ordered CdS<sub>0.5</sub>Se<sub>0.5</sub> in P3m1, #156, V<sub>S</sub><sup>0</sup>, 36-atom cell, from the pure elements by PET-OMAD-S (machine-learned potential) -> E<sub>f</sub> 2.76 eV
(11-20)-oriented GaAl<sub>2</sub>P<sub>2</sub>As surface in P3m1, #156, 7.8 Å film by DFT-PBEsol -> surface energy γ 0.86 J/m²
TlTaS3 in Pnma, (010) surface, 3.5 Å film by HSE06@PBE -> computed direct band gap 2.371 eV [observed: bulk TlTaS3 (Pnma): optical gap 0.78 eV (at an unstated temperature)]
(110)-oriented NbFeCoSi surface in F-43m, #216, 4.1 Å film by DFT-PBEsol -> average nearest-neighbour interatomic distance 2.359 Å, distance between the top and bottom atomic planes of the slab 2.218 Å, smallest interatomic separation 2.310 Å
cobalt metal (Co) in I4/mmm, #139, H<sub>i</sub><sup>0</sup>, under +2.4% of biaxial strain in the (001) plane, 27-atom cell, from the pure elements by SevenNet-0 (machine-learned potential) -> E<sub>f</sub> -0.28 eV
ordered Hf<sub>0.5</sub>Ti<sub>0.5</sub>O<sub>2</sub> in P2<sub>1</sub>/m, #11 by DFT-PBE -> volume 11.9 Å3/atom
ordered ZnTe<sub>0.5</sub>Se<sub>0.5</sub> in Pmc2<sub>1</sub>, #26 by DFT-PBEsol (remark: doubtful) -> total (electronic + ionic) dielectric constant 10.8
LiPbOI in C2/m, #12 by DFT-PBE -> lowest zone-centre optic mode frequency (negative when imaginary) 31.47 1/cm, ⟨ε<sub>∞</sub>⟩ 4.627, n<sub>∞</sub> (orientational average) 2.151
TaTe2 in P63/mmc by PET-OMat-S (machine-learned potential) (remark: doubtful: it includes the strain energy of another functional's geometry) -> formation enthalpy -0.32 eV per atom
cubic zirconium(III) nitride, O<sub>N</sub>, 1 in 16 by DFT-PBE -> lattice parameter a 4.587 Å, average distance from the dopant site to its 6 nearest neighbors 2.385 Å, change in average atomic volume 0.185 %
(100)-oriented InGa<sub>2</sub>As<sub>3</sub> surface in Imm2, #44, 4.1 Å film by DFT (LDA) -> surface energy γ 0.61 J/m²
vacancy-ordered double perovskite dicesium tin hexaiodide by DFT-PBEsol -> incompressibility 12 GPa
MnNiCl<sub>4</sub>, 2D sheet by DFT-HSE06 -> maximum spin magnetic moment on a single atom 4.447 μB
Sb3GaSeS3Te2 in Cm, sheet, 2 layers by rev-vdW-DF2 (remark: doubtful) -> ionisation energy 5.82 eV
ZrS2 in P21/c, (010) surface, 12.7 Å film by DFT-PBEsol -> average nearest-neighbour interatomic distance 2.468 Å, distance between the top and bottom atomic planes of the slab 11.37 Å, smallest interatomic separation 2.337 Å
romarchite (tin(II) oxide), V<sub>O</sub><sup>0</sup>, 32-atom cell by r²SCAN+rVV10 -> average DOS within approximately ±0.4 eV of the Fermi level 0.068 states/eV per atom